Computed values

r2SCAN meta-GGA gives MnFe2Rh (I4/mmm) (remark: doubtful: it relaxed to a cell whose proportions differ from the given one's by over 8%; without LO-TO splitting) a highest-frequency Γ mode without LO–TO splitting of 265 cm^-1.

PET-MAD-S 1.6 (machine-learned potential) gives Ta₂ZrSi₂C₅ (P3m1) (remark: without LO-TO splitting) a highest-frequency Γ mode without LO–TO splitting of 813 cm^-1.

r2SCAN meta-GGA predicts that NiPt₂Cu (Pmmm) (remark: without LO-TO splitting) has a highest-frequency Γ mode without LO–TO splitting of 234 cm^-1.

r2SCAN meta-GGA predicts that SnGeSe₄ (C2) (-3% axial strain along [100] at fixed cross-section) (remark: without LO-TO splitting) has a highest-frequency Γ mode without LO–TO splitting of 286 cm^-1.

r2SCAN meta-GGA gives GaAl₂BN₄ (I4̄) (remark: without LO-TO splitting) a highest-frequency Γ mode without LO–TO splitting of 810 cm^-1.

DFT (PBEsol) gives Zr₂CuAs₄ (P4̄m2) ((001) in-plane biaxial strain of -1.5%) (remark: without LO-TO splitting) a highest-frequency Γ mode without LO–TO splitting of 249 cm^-1.

r2SCAN+D3(BJ) gives K2CaGeO4 (I-4) (remark: without LO-TO splitting) a highest-frequency Γ mode without LO–TO splitting of 754 cm^-1.

DFT-LDA predicts that LaNiIn3 (I-4m2) (remark: without LO-TO splitting) has a highest-frequency Γ mode without LO–TO splitting of 198 cm^-1.

DFT (PBEsol) predicts that CsLi₂TeCl (I4mm) (remark: without LO-TO splitting) has a highest-frequency Γ mode without LO–TO splitting of 379 cm^-1.

r2SCAN meta-GGA predicts that GeSi₅C₂ (R3m) (remark: without LO-TO splitting) has a highest-frequency Γ mode without LO–TO splitting of 769 cm^-1.

SevenNet-0 (machine-learned potential) predicts that CsLaTl₂I₆ (R3) (remark: without LO-TO splitting) has a highest-frequency Γ mode without LO–TO splitting of 109 cm^-1.

DFT-LDA predicts that ZnHfN₂ (R3̄m) (remark: without LO-TO splitting) has a highest-frequency Γ mode without LO–TO splitting of 653 cm^-1.

DFT (PBEsol) predicts that CMo2 (P-3m1) (-0.75% biaxial strain in the (10-10) plane) (remark: without LO-TO splitting) has a highest-frequency Γ mode without LO–TO splitting of 637 cm^-1.

DFT (PBEsol) gives AgCNS (Pnnm) (remark: without LO-TO splitting) a highest-frequency Γ mode without LO–TO splitting of 2144 cm^-1. In experiments on AgCNS (C2/c), the highest zone-centre phonon is 2150 cm⁻¹ (powder, Raman).

PET-OMAD-S+D3(BJ) (machine-learned potential) gives Hf₂SnSSe₅ (P3m1) (+0.8% axial strain in the [112̄0] direction) (remark: without LO-TO splitting) a highest-frequency Γ mode without LO–TO splitting of 292 cm^-1.

r2SCAN meta-GGA predicts that W₂Cr₃Fe (Amm2) (remark: without LO-TO splitting) has a highest-frequency Γ mode without LO–TO splitting of 325 cm^-1.

HSE06+D3(BJ) gives SbS₂ (C2/m) ((001) in-plane biaxial strain of +1%) (remark: without LO-TO splitting) a highest-frequency Γ mode without LO–TO splitting of 514 cm^-1.

DFT (PBEsol) gives Pd₃AgCu₂ (P3̄m1) (applied [112̄0]–[0001] shear of +1.2%) (remark: without LO-TO splitting) a highest-frequency Γ mode without LO–TO splitting of 253 cm^-1.

r2SCAN meta-GGA predicts that BaCa (Cmmm) (remark: without LO-TO splitting) has a highest-frequency Γ mode without LO–TO splitting of 117 cm^-1.

HSE06 hybrid DFT gives RbK4AuP2 (R-3m) (remark: without LO-TO splitting) a highest-frequency Γ mode without LO–TO splitting of 307 cm^-1.

HSE06 hybrid DFT gives CaInSiH (P3m1) (on the lattice of CaInGeH) (remark: without LO-TO splitting) a highest-frequency Γ mode without LO–TO splitting of 1140 cm^-1.

HSE06 hybrid DFT gives TaCu (P4/nmm) (remark: without LO-TO splitting) a highest-frequency Γ mode without LO–TO splitting of 202 cm^-1.

PET-OMAD-S (machine-learned potential) predicts that MgCu₄Sn (F4̄3m) ((001) biaxial strain, ε∥ = +2%, ε⊥ = 0) (remark: without LO-TO splitting) has a highest-frequency Γ mode without LO–TO splitting of 280 cm^-1.

r2SCAN meta-GGA predicts that D1a WNi₄ (remark: without LO-TO splitting) has a highest-frequency Γ mode without LO–TO splitting of 271 cm^-1.